DFT results

r2SCAN meta-GGA predicts that chalcopyrite magnesium silicon nitride (remark: without LO-TO splitting) has a highest Γ-point phonon frequency of 887 1/cm. Experimentally, MgSiN2 (wurtzite-derived orthorhombic, Pna21) has a highest zone-centre phonon of 1026 cm⁻¹ (powder, Raman).
r2SCAN meta-GGA gives K6InTe4Cl in P63mc a n (E ⊥ c) of 1.977 and a n_c of 1.999.
r2SCAN meta-GGA gives orthorhombic aluminum oxyhydroxide in Pmn21, no. 31 (at 300 K) a wavenumber below which modes carry 50% of the heat in a polycrystal with 100 nm grains of 239 1/cm and a wavenumber below which modes carry 90% of the heat in a polycrystal with 100 nm grains of 445 1/cm.
r2SCAN meta-GGA gives InGaWO6 in P-31c an ε_∞ of 4.92, an ε_0 − ε_∞ of 24.1, a refractive index of 2.22, a Δn of 0.188, a reflectivity below the band gap of 0.143 and an electronic part of the polarisability (α_el) of 13.8 Å³ per formula unit.
r²SCAN+rVV10 predicts that monoclinic ZrCaK2Se4 in P2/m, no. 10 (at 300 K) has a cubic-to-harmonic force ratio in percent at classical thermal displacements of 21, a four-phonon scattering as a percentage of all scattering of heat-carrying phonons of 11 and a percentage of κ_lat carried by phonon coherences of 8.
HSE06 hybrid DFT gives Sr4CaTe5 in I4/mmm an ε_∞ of 5.40, a refractive index of 2.32, a Δn of 0.001, a reflectivity below the band gap of 0.159 and an electronic part of the polarisability (α_el) of 51.2 Å³ per formula unit.
r2SCAN meta-GGA predicts that orthorhombic CuErS2 in Pnma, no. 62 has an ω_LO,max of 372 1/cm.
r2SCAN meta-GGA predicts that orthorhombic LiMo2O9As in Pmmn, no. 59 (remark: without LO-TO splitting) has a highest Γ-point phonon frequency of 1038 1/cm.
r²SCAN+rVV10 gives tetragonal BiYOS2 in P4/nmm, no. 129 (at 300 K) a wavenumber below which modes carry 50% of the heat in a polycrystal with 100 nm grains of 97 1/cm and a wavenumber below which modes carry 90% of the heat in a polycrystal with 100 nm grains of 409 1/cm.
r²SCAN+rVV10 predicts that monoclinic Th2PbRb2Te6 in C2/m, no. 12 has a specific heat at constant volume at 298 K of 0.168 J/g·K.
r²SCAN+rVV10 gives trigonal Ca2BaSe3 in P-3m1, no. 164 a vib. free energy (50 K) of 24 meV atom⁻¹, a vib. free energy (100 K) of 19 meV atom⁻¹, a vib. free energy (200 K) of -4 meV atom⁻¹, a vib. free energy (298 K) of -38 meV atom⁻¹, a vib. free energy (600 K) of -187 meV atom⁻¹ and a vib. free energy (1000 K) of -444 meV atom⁻¹.
r²SCAN with spin–orbit coupling gives conduction electrons in cubic ordered AlSb0.125As0.875 in F-43m, no. 216 a peak thermoelectric power factor per relaxation time at room temperature of 4.9 ×10¹⁰ W/(m K² s), a peak thermoelectric power factor per relaxation time at 600 K of 18 ×10¹⁰ W/(m K² s) and a peak thermoelectric power factor per relaxation time at 900 K of 39 ×10¹⁰ W/(m K² s).